Calculated properties

Compound & Space group & Case & Method & Remark & Electron affinity [eV] & observed \\
\hline
CdAs & Pbca & (001) surface, 8.2 Å film & HSE06@PBE & - & 3.74 & - \\
MoS₂ & - & point defect P_S in a sheet, 7.14% P-doped & DFT (PBEsol) & - & 5.90 & - \\
monoclinic HfSSe & P2/m & 2D slab, 1 layer thick & PBE0@PBE & - & 4.50 & - \\
orthorhombic BN & Fmm2 & 2D slab, 1 layer thick & LAK & - & 0.99 & BN (cubic, F-43m): electron affinity = -0.3 eV \\
tetragonal HgAg₂SiTe₄ & I4̄2m & (100)-oriented surface, 12.6 Å slab & DFT (r2SCAN) & - & 4.55 & - \\
Sn2S3Se & Pmn21 & sheet, 2 layers & PBE+D3(BJ) & doubtful & 5.14 & - \\
beta-SiC & - & (110)-oriented surface, H-terminated 20.1 Å slab & DFT-LDA & - & 3.46 & - \\
Pb4SnS3Te2 & I4mm & (010) surface, 9.3 Å film & DFT (r2SCAN) & - & 3.53 & - \\
monoclinic ZrHf₃Se₈ & C2/m & 2D slab, 1 layer thick & PBE+D3(BJ) & - & 5.03 & - \\
KCl & - & (001)-oriented surface, 15.6 Å slab & PBE+D3 & - & 1.15 & KCl (Fm-3m): electron affinity = 0.6 eV (published photoelectric threshold minus luminescence-excitation gap) \\
In2AlSb2As & P3m1 & (11-20) surface, 11.1 Å film & DFT-LDA & - & 4.23 & - \\
hexagonal BiBaNa & P6̄2m & (101̄0)-oriented surface, 22.3 Å slab & DFT (PBEsol) & - & 2.38 & - \\
rhombohedral Ga₂In₃AsSb₄ & R3m & (112̄0)-oriented surface, 4.5 Å slab & revPBE+D3(BJ) & - & 3.46 & - \\
Zr2Se3S3 & Pm & sheet, 2 layers & DFT-LDA & doubtful & 5.17 & - \\
monoclinic BiScSb₂Se₃Te₃ & Pm & 2D slab, 2-layer & PBE+D3(BJ) & doubtful & 5.24 & - \\
monoclinic TiZrHf₂S₈ & C2/m & 2D slab, 2-layer & PBE+D3(BJ) & - & 5.60 & - \\
InN & - & (112̄0)-oriented surface, 5.4 Å slab & DFT (PBE) & - & 4.81 & InN (P63mc): electron affinity = 5.8 eV \\
InS & - & sheet & DFT (PBE) & - & 4.65 & - \\
zinc-blende GaN & F-43m & (110) surface, 6.4 Å film & DFT (PBE) & - & 4.25 & GaN (P63mc): electron affinity = 4.1 eV (n-type) \\
trigonal ZnMgSSe & P3m1 & (112̄0)-oriented surface, 6.0 Å slab & DFT (r2SCAN) & - & 3.07 & - \\
tetragonal In₃NAs₂ & I4̄m2 & (100)-oriented surface, 4.1 Å slab & DFT (PBEsol) & - & 4.44 & - \\
α-V2O5 & Pmmn & (010) surface, 11.5 Å film & PBE+U & - & 4.83 & V2O5 (Pmmn): electron affinity = 6.46 eV \\
rhombohedral GeSiCSn & R3m & (112̄0)-oriented surface, 3.7 Å slab & DFT (PBEsol) & - & 4.12 & - \\
monoclinic SnZrSSe₃ & Cm & 2D slab, 2-layer & PBE+D3(BJ) & doubtful & 5.32 & - \\